First-principles data

Calculations on ordered GaSb₀.₇₅P₀.₂₅ in P-43m with WC yield a shear modulus (VRH average) of 33.13 GPa, an E_VRH of 82.87 GPa, a c11 of 87.02 GPa, a c12 of 39.50 GPa, a c44 of 41.41 GPa and a Voigt-Reuss-Hill Poisson ratio ν_VRH of 0.250.

With MACE-MPA-0 (machine-learned potential), we obtain for ordered Sr₀.₅Ca₀.₅TiO₃ in I-42m (ε_biax = -1.2% in the (001) plane) a V/N of 12 A^3/atom.

Calculations on TiSiO4 in F-43m (-1.5% biaxial strain in the (001) plane) with LDA+U yield an elastic strain energy of 2.290 meV/atom and an average in-plane stress (tensile positive) of -1.184 GPa.

Calculations on BiCuSeO in P4/nmm (at 2.5 GPa) with DFT (r2SCAN) yield a lattice constant a of 3.897 Å, a unit-cell parameter c of 8.890 Å, a density ρ of 9.041 g cm⁻³, a mean nearest-neighbor separation of 2.403 Å, a minimum distance from Bi to its nearest neighbors of 2.319 Å and a longest Bi–X distance (X = first-shell neighbor) of 2.319 Å. Experimentally, BiCuSeO (ZrCuSiAs type, P4/nmm) at ambient pressure has a density of 8.9 g/cm³ (298 K, theoretical density from lattice parameters). Experimentally, BiCuSeO (tetragonal layered, P4/nmm) at ambient pressure has a = 3.926, c = 8.925 Å (XRD refinement).

With DFT-PBEsol, we obtain for ThPb2 in P4/nmm a min. optical phonon freq. at Γ (imag. as negative) of 32.60 cm-1.

With DFT-PBEsol, we obtain for an atomically thin sheet of GeSb₂Se₄ a mean nearest-neighbor separation of 2.754 Å, a thickness excluding van der Waals radii of 10.30 Å, a lattice constant a of 3.947 Å and a mean radius of the first coordination shell around the selenium site of 2.861 Å.

Calculations on FePS₃ (iron phosphorus trisulfide) in C2/m with DFT-PBE (remark: not the ground state; doubtful: it includes the strain energy of another functional's geometry) yield a ΔE_f of -0.2 eV atom⁻¹.

Calculations on PbZnO₂ in R-3m with DFT (LDA) yield a V/N of 15 A^3/atom.

With GW (G0W0@LDA), we obtain for ordered MoSSe₀.₅Te₀.₅ in P3m1 (remark: doubtful) a calculated min. direct gap of 1.660 eV.

With DFT-PBEsol, we obtain for Tl in Fm-3m a V/N of 28 A^3/atom. Experimentally, Tl (P63/mmc) has a volume of 28.57 Å³/atom (297 K, diffraction).

With DFT-PBE, we obtain for Na₂BiNbO₆ in R-3 (at 2 GPa) an effective mass of electrons of 0.53 m₀.

With DFT-PBE, we obtain for PbHg3SeTe3 in P4/mmm (remark: doubtful) a DOS within ~0.2 eV of E_F of 0.459 states/eV per atom.

Calculations on an atomically thin sheet of ordered Hf₀.₅Zr₀.₅PI with DFT (r2SCAN) (remark: doubtful) yield an electron affinity of 3.6 eV.

With DFT-PBE, we obtain for ordered Sn₀.₁₂₅Ge₀.₈₇₅ in P-43m a V/N of 26 A^3/atom.

Calculations on demicheleite-(I) (bismuth sulfoiodide) with PBE+D3(BJ) yield a static dielectric constant κ of 36.

With DFT-PBE, we obtain for InAlN2 in P3m1 (at 4.5 GPa) a V/N of 13 A^3/atom.

Calculations on InSn in Pm-3m with WC yield a DOS within ~0.2 eV of E_F of 0.549 states/eV per atom and an average Fermi velocity of 12.60 10⁵ m/s.

With LAK, we obtain for ordered Ge₀.₇₅Si₀.₂₅O₂ in C2/m (+2% strain along the [001] axis, no transverse cell relaxation) a calculated E_gap of 3.2 eV.

With revPBE, we obtain for GaInAlN₃ in P3m1 a calculated min. direct gap of 1.730 eV.

Calculations on PrCuO2 in R-3m (+2% uniaxial strain along [1-100]) with DFT-PBE yield a calculated E_gap of 0.0 eV.

Calculations on ordered Sn₀.₅Ge₀.₅F₄ in C2/m (under uniaxial strain of +2% in the [010] direction) with PBE+D3(BJ) yield a V/N of 14 A^3/atom.

Calculations on AgTlSe2 in I-4m2 with DFT-PBEsol yield a DOS within ~0.2 eV of E_F of 0.560 states/eV per atom and an average Fermi velocity of 5.633 10⁵ m/s.

With DFT-PBEsol, we obtain for InVCSn in P3m1 a calculated E_gap of 0.0 eV.

With PET-MAD-S 1.6 (machine-learned potential), we obtain for Pb₂TiSnO₆ in P4/mmm (at 3 GPa) a V/N of 13 A^3/atom.